DFT results

When monoclinic LiCdAlS3 [No. 8] is calculated with TASK, the mean electron mass is 0.38 electron masses.
When diamond cubic Si [No. 227] is calculated with GFN1-xTB (tight binding) (remark: without LO-TO splitting), the top optical phonon is 440 cm⁻¹. Experimentally, Si (Fd-3m) has a highest zone-centre phonon of 520.4 cm⁻¹ (diamond cubic, Raman spectroscopy).
When InGa2Te2 [Cm] is calculated with DFT-PBEsol, the volume is 25.8 Å³ per atom.
We ran DFT-PBEsol on Tl2TaSI5 [I4mm] and found that its mean electron mass is 0.63 electron masses.
When trigonal CuAsS [No. 164] is calculated with DFT (LDA), the lowest optical phonon at the zone centre (negative if imaginary) is 52.74 cm⁻¹.
When monoclinic Ba4SnSiSe8 [No. 6] is calculated with r2SCAN+rVV10, the energy of formation is -1.66 eV per atom.
We ran r2SCAN+D3(BJ) on cubic NbO [No. 221] and found that its volume is 12.4 Å³ per atom. When NbO (Pm-3m) is measured, the volume is 12.44 Å³/atom (diffraction).
We ran DFT-r2SCAN on orthorhombic ZrTiGe2O8 [No. 71] and found that its volume is 10.5 Å³ per atom.
We ran DFT-PBEsol on tetragonal Mg4LaAg [No. 123] (remark: without LO-TO splitting) and found that its top optical phonon is 249 cm⁻¹.
We ran PBEsol+DMFT on HfTiAl2 [P4/mmm] and found that its calculated band gap is 0.00 eV.
We ran HSE06+BSE on GaPO4 [I-4] and found that its binding energy of the lowest direct exciton is 1.421 eV, its energy of the lowest bright exciton is 6.068 eV and its refractive index at 589 nm with excitons is 1.654. Measurements on GaPO4 (quartz type, P3121) find a refractive index of 1.603 (at 589 nm).
We ran HSE12s on trigonal SnGe [No. 156] and found that its volume is 28.9 Å³ per atom.